HfRuPdGa in I-4m2 | PET-OMat-S (machine-learned potential) (remark: without LO-TO splitting) | highest optical phonon frequency at Γ 186 1/cm
Bi$_2$MgO$_6$ in P4$_2$/mnm, -1% isotropic strain within the (001) plane | PBEsol (remark: without LO-TO splitting) | highest optical phonon frequency at Γ 656 1/cm
Ni$_5$Mg in Cmmm | optB88-vdW (remark: doubtful: it includes the strain energy of another functional's geometry) | heat of formation -0.08 eV per atom
4H-Ge in P63/mmc, +1.2% biaxial strain in the (11-20) plane | r²SCAN (remark: doubtful: the gap is so narrow that the bands may be crossed or inverted) | computed E$_g$ (direct) 0.054 eV
MgCdHgTe3 in Cm | LDA | hole effective mass m$_h$* harmonically averaged over directions 0.154 m_0
2H-tungsten(IV) selenide in P6$_3$/mmc, applied [11$\bar{2}$0]–[0001] shear of +1.8% | rev-vdW-DF2 | computed E$_g$ (direct) 1.516 eV [expt.: unstrained WSe2 (2H, P63/mmc): smallest direct gap 1.73 eV]
NiCu5 in C2/m | optB88-vdW | electronic density of states near the Fermi level (within about 0.4 eV) 0.434 states/eV per atom
ordered In$_{0.4}$Ga$_{0.4}$Al$_{0.2}$As in I$\bar{4}$m2, -1.6% isotropic strain within the (001) plane | HSE06 | lowest zone-center optical phonon frequency (negative if imaginary) 49.44 1/cm
PbSi$_4$C$_5$ in Imm2 | PBEsol | heat of formation 0.15 eV per atom
KYS2 in R-3m, +2% biaxial strain in the (11-20) plane, other dimensions held | r²SCAN+D3(BJ)-ATM | lowest zone-center optical phonon frequency (negative if imaginary) 97.56 1/cm | relative permittivity ε$_r$ (electronic contribution, averaged over directions) 4.369 | mean long-wavelength refractive index 2.090
AuBa$_2$ in P$\bar{3}$m1 | PBEsol | bulk resistivity at room temperature 32.2 μΩ cm
CaZnOS in P63mc, -0.75% uniaxial strain along [11-20] | PBEsol | computed band gap E$_g$ 2.74 eV [expt.: CaZnOS (P63mc): optical gap 4.5 eV (the peak of the host exciton's band, not its onset, at 10 K, by luminescence excitation spectroscopy, on a powder)]
ordered Cd$_{0.8}$Zn$_{0.2}$Te in R3m | HSE06 | computed E$_g$ (direct) 1.556 eV [expt.: Cd0.8Zn0.2Te (alloy, F-43m): optical gap 1.57 eV (300 K, transmission cut-on energy, optical transmission)]
CsLuO2 in P63/mmc | MACE-MPA-0 (machine-learned potential) | cell volume per atom 17.9 Å3/atom
Fe$_3$VTa$_2$ in R$\bar{3}$m | r²SCAN+SOC (remark: doubtful) | electronic density of states near the Fermi level (within about 0.4 eV) 0.830 states/eV per atom | highest spin magnetic moment among all atomic sites 2.262 μ_B | magnitude of the largest atomic orbital magnetic moment 0.064 μ_B
PtWS$_2$Se$_2$ in C2/m | rVV10 (remark: doubtful: it relaxed to a cell whose proportions differ from the given one's by over 8%) | electronic density of states near the Fermi level (within about 0.4 eV) 0.442 states/eV per atom | highest Γ-point phonon frequency of the simulation cell 328.5 1/cm
CuAg in P4/mmm | HSE06 | cell volume per atom 14.9 Å3/atom
CdVI$_4$ in C2/m | HSE06+D3(BJ) | hole effective mass m$_h$* harmonically averaged over directions 0.759 m_0 | highest spin magnetic moment among all atomic sites 2.797 μ_B
GaAlAs2 in P3m1, +1% biaxial strain in the (0001) plane | PBEsol | cell volume per atom 23.2 Å3/atom
PdNi2Ga in P4/mmm | PBEsol | computed band gap E$_g$ 0.00 eV
TiGeTe$_4$ in P2$_1$2$_1$2 | HSE12+SOC | cell volume per atom 28.7 Å3/atom
ordered In$_{0.4}$Al$_{0.4}$Ga$_{0.2}$P$_{0.8}$As$_{0.2}$ in Imm2 | HSE06 | computed E$_g$ (direct) 2.004 eV
SnPtO in P3m1 | HSE06 (remark: doubtful: it includes the strain energy of another functional's geometry) | heat of formation -0.47 eV per atom
ZnPtHfMg in F$\bar{4}$3m, +1.5% (001) biaxial strain, out-of-plane dimension fixed | optB86b-vdW | electronic density of states near the Fermi level (within about 0.2 eV) 0.480 states/eV per atom | average electron speed at the Fermi level 4.395 10⁵ m/s | E$_{strained}$ − E$_{unstrained}$ 6.059 meV/atom | average in-plane stress (σ$_{xx}$ + σ$_{yy}$)/2 (tensile > 0) 3.829 GPa
Sc2Ni2GeSi in P-6m2 | r²SCAN+SOC (remark: doubtful) | electronic density of states near the Fermi level (within about 0.2 eV) 0.434 states/eV per atom
ordered Ga$_{0.25}$Al$_{0.75}$P$_{0.25}$Sb$_{0.75}$ in Pm | TASK (remark: doubtful) | hole effective mass m$_h$* harmonically averaged over directions 0.309 m_0
Ni$_2$TaTiSi$_2$ in Amm2 | rVV10 | cell volume per atom 14.0 Å3/atom
AuLa$_2$LiO$_2$Te$_2$ in P$\bar{4}$m2 | revTPSS | computed band gap E$_g$ 1.36 eV
ordered Cd$_{0.75}$Hg$_{0.25}$SbAs$_{0.5}$P$_{0.5}$ in Cm | r²SCAN | cell volume per atom 24.7 Å3/atom
MgLi in P$\bar{6}$m2 | PBEsol (remark: doubtful) | average electron speed at the Fermi level 8.326 10⁵ m/s
alpha-quartz SiO2 in P3221, +1.5% uniaxial strain along [0001] | PET-OMat-S+D3(BJ) (machine-learned potential) | directionally averaged lattice thermal conductivity κ$_L$ at room temperature 6.949 W/(m·K) | lattice thermal conductivity perpendicular to the c axis at room temperature 5.122 W/(m·K) | κ$_{ph}$ ∥ c at room temperature 10.60 W/(m·K) | isotropic average of the lattice thermal conductivity tensor at room temperature in the absence of isotopic disorder 6.966 W/(m·K) [expt.: unstrained SiO2 (quartz, P3121): thermal conductivity 7.8 W/(m K) (laboratory mineral value), thermal conductivity 6.69 W/(m K) (single crystal, in the basal plane, approximate value); unstrained SiO2 (α-quartz, P3121): thermal conductivity 8.8 W/(m K) (single crystal, along c, 350 K)]
NiCoZr$_2$ in P2$_1$/m, under an applied pressure of 12 GPa | HSE06 | cell volume per atom 15.0 Å3/atom